Simulation summary

Compound & Symmetry & measured & Method & Atomic volume [A^3/atom] \\
\hline
rhombohedral Ni$_7$BiS$_{16}$ & R$\bar{3}$, no. 148 & - & DFT-r2SCAN & 17 \\
monoclinic ZnIr$_{16}$Si$_{15}$ & Cm, no. 8 & - & DFT-r2SCAN & 14 \\
orthorhombic InBa$_2$SbTe$_5$ & Pnma, no. 62 & volume = 35.34 Å³/atom (153 K, diffraction) & DFT-r2SCAN & 37 \\
monoclinic Sc$_4$CN & P2/m, no. 10 & - & revTPSS & 17 \\
MgTi4Co5 & R-3m & - & r²SCAN+rVV10 & 13 \\
K2FeF6 & I4/mmm & - & r²SCAN+U & 15 \\
tetragonal TaTiSb & I4/mmm, no. 139 & - & DFT (LDA) & 18 \\
monoclinic In$_2$Cu$_2$SeS$_3$ & C2, no. 5 & - & DFT-HSE06 & 22 \\
tetragonal Zn$_3$Dy$_5$ & I4/mcm, no. 140 & - & DFT-r2SCAN & 25 \\
BaAg$_2$GeTe$_4$ & #23 & - & DFT-HSE06 & 33 \\
tetragonal PbAl$_{12}$ & I4/mmm, no. 139 & - & DFT-r2SCAN & 18 \\
orthorhombic NbTi$_2$Si & Cmcm, no. 63 & - & DFT-PBEsol & 16 \\
rhombohedral ZrHfN$_2$ & R$\bar{3}$m, no. 166 & - & revTPSS & 12 \\
trigonal Cu$_2$GdKP$_2$ & P$\bar{3}$m1, no. 164 & - & DFT-r2SCAN & 20 \\
monoclinic Nb$_{15}$OsN$_{20}$ & Cm, no. 8 & - & DFT-r2SCAN & 11 \\
monoclinic IrSc$_3$O$_7$ & Pm, no. 6 & - & DFT-r2SCAN & 11 \\
tetragonal Y$_5$CS$_4$ & I4/m, no. 87 & - & DFT-PBEsol & 20 \\
rhombohedral Hf$_4$C$_3$ & R$\bar{3}$m, no. 166 & - & DFT-PBEsol & 14 \\
fluorite-type MgF$_2$ & - & MgF2 (P42/mnm): volume = 10.87 Å³/atom (diffraction) & DFT-r2SCAN & 10 \\
NaCu2Ga & R-3m & - & DFT-r2SCAN & 20 \\
orthorhombic AlZnHf & Cmmm, no. 65 & - & DFT-r2SCAN & 17 \\
orthorhombic Au$_2$Mg$_5$Sr & Immm, no. 71 & - & DFT-r2SCAN & 24 \\
tetragonal Ga$_2$Y$_4$N & I4/mmm, no. 139 & - & DFT-r2SCAN & 23 \\
orthorhombic GaNdTe$_2$ & Pmc2$_1$, no. 26 & - & r²SCAN+rVV10 & 30 \\